DFT results

rubidium molybdenyl iodate in Pna2_1, no. 33 by HSE06 → calculated direct band gap 3.75 eV; vs experiment: band gap 3.1 eV (approximate)
francium yttrium actinium sulfide Fr2YAcS4 in P-3m1, no. 164 by r2SCAN → optical dielectric constant 4.49, frequency of the lowest-lying optical mode 34 cm-1, highest phonon frequency 277 cm-1
Ca7Hg5O6Br12 in P2_1/m, no. 11 by r2SCAN+rVV10 → calculated direct band gap 3.12 eV
La-Y-Th compound La6YTh in P3m1, no. 156 by anisotropic Eliashberg theory in PBEsol → superconducting critical temperature T_c (anisotropic Migdal–Eliashberg) 8.6 K
Sc-Pd-Sn compound ScPdSn in P-62c, no. 190 by PBEsol, quasi-harmonic to first order → PBEsol mean coefficient of linear thermal expansion (CLTE) between 300 and 1000 K 12.3 10⁻⁶/K, α_L (directional mean, 300 K, PBEsol) 11.8 10⁻⁶/K, PBEsol Grüneisen parameter γ at 300 K 1.89, PBEsol thermal pressure coefficient at 300 K 3.97 MPa/K
RbBaP in P4/nmm by r2SCAN+rVV10 → volumetric mass density 3.47 g/cm3, atomisation energy per atom 3.02 eV atom⁻¹
Lu2PdZn in Fm-3m by r2SCAN → volumetric mass density 10.66 g/cm3, energy above the lowest-energy combination of other phases 22 meV per atom, atomisation energy per atom 4.21 eV atom⁻¹, DOS at E_F 0.47 per eV per atom
bismuth rhenium oxide Bi4Re2O13 in Pc, no. 7 by r2SCAN+rVV10 → low-frequency dielectric constant 13
sodium calcium orthosilicate in P2_13, no. 198, compare: mixture by RPBE → V_0 (RPBE) 14.05 Å3/atom, RPBE enthalpy of formation ΔH_f at 0 K -2.304 eV atom⁻¹; vs experiment: volume 13.08 Å³/atom (diffraction)
Na3LuO2F2 in R-3m, no. 166, temperature: 300 by Boltzmann equation in PBEsol → mean κ_L at 300 K (BTE, PBEsol) 6.50 W/m·K
GaGeSiP in R3m, no. 160 by r2SCAN → optical dielectric constant 11.42, frequency of the softest optical mode at the Brillouin-zone center 83 cm-1, top of the phonon spectrum at Γ with the LO–TO correction applied 479 cm-1, reciprocal effective permittivity for polarons (1/ε∞ − 1/ε0) 0.0073
Li3WO3N in P6_3mc, no. 186 by r2SCAN → energy above the lowest-energy combination of other phases 4 meV per atom
TaTc3C in Pm-3m by PBEsol → ω_log 17.0 meV, clean-limit London penetration depth 47 nm, ξ_0 (clean limit) 189 nm, Fermi-surface variation of the superconducting energy gap Δ 93 %, λ_ep⟨(ħω)²⟩ 250 meV²
NaIn(OH)4 in P1 by HSE06 → calculated VBM–CBM gap 4.8 eV
Mg-Hg compound MgHg2 in P6_222, no. 180 by r2SCAN → total magnetic moment per atom 0.0 μ_B/atom
NiAs-type titanium monoantimonide by r2SCAN → solar absorptance α_s (flat surface) 52 %, plasmonic FOM (−Re ε/Im ε) at 250 nm 0.13, spectral reflectance at 250 nm 46 %, visible light transmittance of a film 10 nm thick 24 %, variation of reflectance R with polarisation at 250 nm 11 points, intermediate principal plasma energy normalized to the largest 0.48